1. Ti2Fe2Zn (space group Immm): r2SCAN+SOC m_L(Ti) with spins along the c direction -0.015 Bohr magnetons, m_L(Fe) with spins along the c direction 0.043 Bohr magnetons, m_orb(Ti) for M ∥ a -0.018 Bohr magnetons, m_orb(Fe) for M ∥ a 0.042 Bohr magnetons
2. TeO3 (space group C2/m, monoclinic): r2SCAN+rVV10 and r2SCAN polaronic hole mass 10 m0
3. Au2O(TeO3)2 (space group Pba2, orthorhombic), 197Au Mössbauer parameters: r2SCAN+rVV10 quadrupole splitting (QS) at the Au site -0.62 mm/s, electric field gradient V_zz at Au -5.57 ×10²¹ V/m², gold electric field gradient (EFG) asymmetry parameter 0.54
4. Sr2NiSi (space group R3m, rhombohedral): r2SCAN+rVV10 bulk resistivity times mean free path along the axis where the product is largest 139 ×10⁻¹⁶ Ω m²
5. CaLaRhAu (space group Amm2, orthorhombic): r²SCAN La quadrupolar coupling magnitude 10.6 MHz, electric field gradient V_zz at Au 15.6 ×10²¹ V/m², gold electric field gradient (EFG) asymmetry parameter 0.46
6. BaTi4O9 (space group Pmmn, orthorhombic), interstitial barium (Ba(i)), in the growth that favours it most: r2SCAN with HSE06 band edges (remark: further charges may be stable) formation energy at the VBM for charge state +2 -3.91 eV, formation energy at the VBM for charge state +1 0.00 eV
7. defect chalcopyrite HgAl2Se4 (space group I-4, tetragonal), manganese dopant on an aluminum site (MnAl), site 2c at 0 0.5 0.25, in the growth that favours it most: r2SCAN with HSE06 band edges (remark: further charges may be stable) formation energy for E_F in the middle of the band gap 0.68 eV
8. NaHgCdF6 (space group Pc, monoclinic): r²SCAN electric field gradient V_zz at Hg 9.88 ×10²¹ V/m², mercury electric field gradient (EFG) asymmetry parameter 0.94
9. ordered Hg0.5Cd0.5Se (space group P-4m2, tetragonal): r2SCAN+rVV10 electric field gradient V_zz at Hg -0.51 ×10²¹ V/m², mercury electric field gradient (EFG) asymmetry parameter 0.00, Hg quadrupolar coupling magnitude 4.76 MHz, highest ν_NQR(Hg) 2.38 MHz
10. rhombohedral perovskite LaAlO3, hydrogen-nitrogen pair (H(i)–N(O)): HSE06 binding energy of the complex (Fermi level at the valence band maximum, positive means attraction) -0.46 eV, binding energy of the complex (Fermi level in the middle of the gap, positive means attraction) 1.56 eV, binding energy of the complex (Fermi level at the conduction band minimum, positive means attraction) -0.09 eV
11. BaPtAl (space group Pnma, orthorhombic): r²SCAN electric field gradient V_zz at Pt 9.06 ×10²¹ V/m², platinum electric field gradient (EFG) asymmetry parameter 0.21
12. AgInW2O8 (space group P2/c, monoclinic): GW (G0W0 from r2SCAN) theoretical band gap 4.04 eV; vs observed: AgInW2O8 (P2/c): band gap 3.12 eV (nanostructure, UV-vis diffuse reflectance)